Calculated properties

Crystal; Symmetry; Case; experimental value; Theory; Remark; Result
GeSn₂ZnO₄; Imm2, orthorhombic; under 3 GPa; -; r²SCAN+rVV10; -; volume 15 Å³ per atom
Ga₆P₅As; R3, rhombohedral; -; -; SevenNet-0 (machine-learned potential); -; bulk modulus 72 GPa
fcc Fe; Fm-3m, cubic; -; bulk modulus 127 GPa (fcc, zero-pressure value from linear pressure fit, synchrotron X-ray diffraction); PET-OMat-S (machine-learned potential); not the ground state; bulk modulus 106 GPa
In2PAs; R3m; +1% uniaxial strain along [11-20]; -; MACE-MPA-0 (machine-learned potential); -; volume 28 Å³ per atom
ordered NiSi₀.₂₅Ge₀.₇₅; Pm, monoclinic; -; -; PBE; -; volume 13 Å³ per atom
Li₂ScFeF₇; Imma, orthorhombic; -; -; r2SCAN; -; magnetic moment 0.0 μB per atom
ZrVSiGe; Pmm2, orthorhombic; -; -; PET-MAD-S 1.6 (machine-learned potential); without LO-TO splitting; highest zone-center phonon 364 cm⁻¹
YScIn₂N₄; Fmmm, orthorhombic; -; -; LDA; -; electron effective mass 0.19 electron masses
CrBr₂; P-1, triclinic; +0.5% equibiaxial strain in (001); -; PBE+D3(BJ); -; volume 26 Å³ per atom
Ti₁₂Zn₂TlSn; P-6m2, hexagonal; -; -; MACE-MPA-0 (machine-learned potential); without LO-TO splitting; highest zone-center phonon 195 cm⁻¹
W₃S₄Se₂; -; 2D sheet, +1.2% in-plane biaxial strain; -; r2SCAN; -; electron effective mass 0.29 electron masses
β-InSe; P63/mmc; -; InSe (R3m): formation enthalpy -118 kJ/mol, or -0.6114 eV/atom (powder, 298 K, standard enthalpy from Barin's thermochemical tables); LDA; -; formation energy -0.5 eV per atom